First-principles data

[N12] L10 PdCu: mean atomic volume = 13.3 Å3/atom [experiment: PdCu (Pm-3m): volume = 13.34 Å³/atom (diffraction)]